Computed values

formula, symmetry, theory, remark, Pugh ratio (K/G), longitudinal sound velocity [km s⁻¹], vt [km s⁻¹], average speed of sound [km s⁻¹], Debye temperature [K], minimum lattice contribution to the thermal conductivity [W/(m K)], experimental value
AlFeMnW, "F-43m, no. 216", r²SCAN, -, 1.61, 6.69, 3.89, 4.32, 557, 1.5, -
CoF6Ge, "R-3, no. 148", r2SCAN+U, -, 1.04, 4.35, 2.82, 3.10, 404, 1.1, -
CrMnPt2, "Pmmm, no. 47", r²SCAN, "metallic, and in good metals electrons carry most of the heat", 1.79, 4.79, 2.71, 3.02, 368, 0.96, -
Ti2Fe3Ge, P63/mmc, r²SCAN, "metallic, and in good metals electrons carry most of the heat", 1.53, 6.32, 3.74, 4.14, 519, 1.4, -
C14H4N4F6, P-1, r2SCAN+rVV10, -, 2.52, 3.33, 1.69, 1.90, 258, 0.78, -
AgAu3Ca2Ga4, "P-4m2, no. 115", r²SCAN, "metallic, and in good metals electrons carry most of the heat", 3.54, 3.61, 1.64, 1.84, 201, 0.52, -
S5Y2Zr, "Pnma, no. 62", r²SCAN, -, 1.87, 5.94, 3.32, 3.69, 402, 0.94, -
Cl2O6S2Zn, "P-3, no. 147", r2SCAN+rVV10, -, 1.26, 3.30, 2.05, 2.26, 257, 0.60, -
low-temperature argyrodite Ag8Se6Sn, -, r²SCAN, -, 3.37, 2.88, 1.33, 1.50, 156, 0.38, "mean speed of sound 1.533 km/s (polycrystal, 295 K, ultrasonic pulse-echo)"
C26H30Cl2F2N4O2Pd, P-1, r2SCAN+rVV10, -, 2.12, 3.50, 1.88, 2.10, 298, 0.92, -
Ca2Ni3Zn, "P6_3/mmc, no. 194", r²SCAN, "metallic, and in good metals electrons carry most of the heat", 2.56, 4.84, 2.46, 2.75, 325, 0.86, -
Ge2Hf3SiTi3, "P-62m, no. 189", r²SCAN, "metallic, and in good metals electrons carry most of the heat", 1.61, 5.45, 3.18, 3.53, 405, 0.98, -
CaH2Mn2NaO12P3, "C2/c, no. 15", r2SCAN+U, -, 2.20, 6.61, 3.52, 3.93, 522, 1.5, -
La3Fe2Al3, C2/m, r²SCAN, "metallic, and in good metals electrons carry most of the heat", 2.08, 4.08, 2.21, 2.47, 256, 0.58, -
Fe9LaSi4, "I4/mcm, no. 140", r²SCAN, "metallic, and in good metals electrons carry most of the heat", 1.81, 5.51, 3.11, 3.45, 432, 1.1, -
Ca3IrSn3, "C2/m, no. 12", r²SCAN, "metallic, and in good metals electrons carry most of the heat", 1.94, 3.95, 2.18, 2.43, 242, 0.52, -